Computed values

Sc3Pd2Ni (P4/mmm, tetragonal), uniaxial strain ∥ [110]: -3%, transverse dimensions constant
functional: HSE06
remark: without LO-TO splitting
top zone-centre optical mode: 271 1/cm

Pb4Se2STe (Cm, monoclinic), -1% uniaxial strain parallel to [001]
functional: GFN1-xTB (tight binding)
remark: without LO-TO splitting
top zone-centre optical mode: 249 1/cm

RhPt (R-3m, rhombohedral)
functional: PET-OMat-S (machine-learned potential)
remark: without LO-TO splitting
top zone-centre optical mode: 229 1/cm

Pb4Sn2SeTe5 (P3m1)
functional: MACE-MPA-0 (machine-learned potential)
remark: without LO-TO splitting
top zone-centre optical mode: 143 1/cm

CuGaSSe (I212121, orthorhombic)
functional: PBEsol
remark: without LO-TO splitting
top zone-centre optical mode: 328 1/cm

FeNi2Te4 (C2/m, monoclinic), biaxially strained by +2% in the (001) plane
functional: PBEsol
remark: without LO-TO splitting
top zone-centre optical mode: 206 1/cm

Sn4HfS4Se6 (P3m1, trigonal), in the Sn4GeS4Se6 lattice
functional: r2SCAN+D3(BJ)
remark: without LO-TO splitting
top zone-centre optical mode: 339 1/cm

Sb4Se4TeS (P2/m, monoclinic), biaxially strained by -1% in the (001) plane
functional: r2SCAN+D3(BJ)
remark: without LO-TO splitting
top zone-centre optical mode: 213 1/cm

wurtzite cadmium(II) telluride (P63mc, hexagonal)
functional: PET-OMAD-S (machine-learned potential)
remark: without LO-TO splitting
top zone-centre optical mode: 144 1/cm
measured: CdTe (F-43m): highest zone-centre phonon = 141 cm⁻¹ (Raman scattering)

HfZr2N2 (Immm, orthorhombic)
functional: HSE06
remark: without LO-TO splitting
top zone-centre optical mode: 551 1/cm

chalcopyrite BeSnAs2
functional: PBEsol
remark: without LO-TO splitting
top zone-centre optical mode: 532 1/cm

Ru2Si3 (diruthenium trisilicide) (P63/mmc, hexagonal)
functional: PBEsol
remark: without LO-TO splitting
top zone-centre optical mode: 390 1/cm

LuScIn2N4 (Cmmm, orthorhombic)
functional: r2SCAN
remark: without LO-TO splitting
top zone-centre optical mode: 601 1/cm

Hg2Ge2P3As (C2, monoclinic)
functional: PBEsol
remark: without LO-TO splitting
top zone-centre optical mode: 366 1/cm

TaVPd2 (P4mm, tetragonal)
functional: PBEsol
remark: without LO-TO splitting
top zone-centre optical mode: 257 1/cm

Ba2LaTaO6 (R-3, rhombohedral), +1.6% uniaxial strain parallel to [1-100]
functional: HSE06
remark: without LO-TO splitting
top zone-centre optical mode: 788 1/cm